formula & space group & system & experimental value & method & remark & result \\
\hline
Be2Pb2P3Sb & C2 & on the lattice of Be2Sn2P3Sb & - & HISS+SOC & doubtful & calculated band gap 0.30 eV \\
cubic Al3BN4 & P-43m & at 6 GPa & - & PBEsol & - & lowest optical phonon at the zone centre (negative if imaginary) 331.9 cm⁻¹; mean electronic relative permittivity 4.851; long-wavelength refractive index (mean over directions) 2.203; birefringence (extraordinary less ordinary index) 0.000 \\
tetragonal AlC4Ca2 & I4/mmm & - & - & PBEsol & - & lowest optical phonon at the zone centre (negative if imaginary) -260.6 cm⁻¹ \\
rhombohedral As2Hg2Sr & R-3m & - & - & PBEsol & - & density 7.778 g/cm³; mean distance to the nearest neighbour 2.742 Å; lattice constant a 4.452 Å; lattice constant c 23.83 Å; mean distance from the Hg site to its 3 nearest neighbours 2.625 Å \\
orthorhombic Bi3Ga2In4P3 & Pmm2 & - & - & r2SCAN & - & lowest optical phonon at the zone centre (negative if imaginary) 17.87 cm⁻¹ \\
hexagonal C2InSeTi4 & P-6m2 & - & - & AM05 & - & volume 13.8 Å³/atom \\
trigonal Cd2Mg2STe3 & P3m1 & - & - & HSE06 & - & energy of formation -0.88 eV/atom \\
hexagonal BiLaNi & P63/mmc & - & - & PBEsol & - & lowest optical phonon at the zone centre (negative if imaginary) -67.28 cm⁻¹ \\
trigonal Al2GaN4Sc & P3m1 & - & - & r2SCAN & - & mean electron mass 0.96 m_e \\
triclinic As2Ga7N3Sb2 & P1 & - & - & LDA & - & density of states within about 0.4 eV of the Fermi level 0.125 states/eV per atom \\
monoclinic As2AuGe & C2/m & at 20 GPa & - & HSE06 & doubtful & mean Fermi velocity 10.81 10⁵ m/s \\
cubic niobium carbide & - & ε = +2.25% along [111], all other strain components zero & - & MEAM (force field) & - & energy relative to the unstrained cell 10.44 meV/atom; uniaxial stress, positive in tension 12.39 GPa \\
rhombohedral GeMg3Rh3 & R-3m & - & - & PBEsol & - & lowest optical phonon at the zone centre (negative if imaginary) -31.81 cm⁻¹ \\
monoclinic magnesium tantalate (MgTa2O6) & C2/m & - & MgTa2O6 (P42/mnm): volume = 11.38 Å³/atom (diffraction) & vdW-DF2 & - & volume 13.2 Å³/atom \\
rhombohedral AlAsGaSb & R3m & under biaxial strain of -3% in the (0001) plane, other dimensions fixed & - & PBEsol & - & energy relative to the unstrained cell 23.17 meV/atom; mean in-plane stress, positive in tension -4.871 GPa \\
orthorhombic Al2SSe3Sn2 & Fmm2 & - & - & PBEsol & without LO-TO splitting & top optical phonon 436 cm-1 \\
CuPt-ordered Ga0.5Al0.5As & - & ε_biax = +0.75% in the (0001) plane & - & HSE06 & - & calculated band gap 1.58 eV \\
rhombohedral BiLi2NbO6 & R-3 & - & - & PBEsol & - & lowest optical phonon at the zone centre (negative if imaginary) 124.1 cm⁻¹; mean electronic relative permittivity 6.538; mean lattice thermal conductivity at 300 K 4.948 W/(m K); lattice thermal conductivity across the c axis at 300 K 4.765 W/(m K); lattice thermal conductivity along the c axis at 300 K 5.314 W/(m K); mean lattice thermal conductivity at 300 K with a single isotope of each element 4.954 W/(m K) \\
SrAg5 & P6/mmm & -3% biaxial strain in the (11-20) plane & unstrained SrAg5 (P6/mmm): volume = 21.47 Å³/atom (diffraction) & HSE06 & - & volume 21.8 Å³/atom \\
rhombohedral SSe2Sn5Te2 & R3m & - & - & HSE06 & doubtful: the cells may differ in a second way, such as a distortion that only some of them made, so their differences needn't come from the stated change & calculated band gap 0.31 eV \\
HfNbTiN3 & P312 & - & - & PET-OMat-S (machine-learned potential) & without LO-TO splitting & top optical phonon 550 cm-1 \\
monoclinic BrClILa & Pm & - & - & HSE06 & without LO-TO splitting & top optical phonon 207 cm-1 \\
rhombohedral F6PbPd & R-3m & - & - & PBEsol & - & lowest optical phonon at the zone centre (negative if imaginary) -53.41 cm⁻¹ \\
tetragonal Cl2FeO2Sr2 & I4/mmm & - & - & SevenNet-l3i5 (machine-learned potential) & - & elastic constant C44 18.84 GPa; Poisson's ratio (Hill average) 0.282; longitudinal speed of sound in a polycrystal 4.528 km/s; transverse speed of sound in a polycrystal 2.494 km/s; elastic Debye temperature 310.5 K \\
monoclinic CsGaSe2 & C2/c & - & - & DD-r²SCANH & - & calculated band gap 4.49 eV \\
trigonal Cd6SSe3Te2 & P31m & - & - & LDA & - & energy of formation -0.49 eV/atom \\
tetragonal Ga2ZnZr & P4/mmm & - & - & HSE06 & - & energy of formation -0.55 eV/atom \\
LiAlSiSe4 & I-4 & - & - & PBEsol & - & mean electron mass 0.66 m_e \\
Ti3GeN4O2 & P1 & - & - & PBEsol & - & transverse speed of sound in a polycrystal 3.098 km/s; elastic Debye temperature 413.0 K \\
tetragonal GeO4Ti & I-4m2 & ε_biax = -1.2% in the (110) plane & - & PBEsol & - & calculated smallest direct gap 2.636 eV \\
cubic LiPd2Sn & Fm-3m & - & a = 6.264 Å (Heusler L21, 300 K, powder XRD) & r2SCAN & - & density 9.016 g/cm³; mean distance to the nearest neighbour 2.726 Å; lattice constant a 6.294 Å; mean distance from the Li site to its 8 nearest neighbours 2.726 Å \\
monoclinic CdHg2MgSSe3 & Pm & - & - & HSE06 & - & energy of formation -0.68 eV/atom \\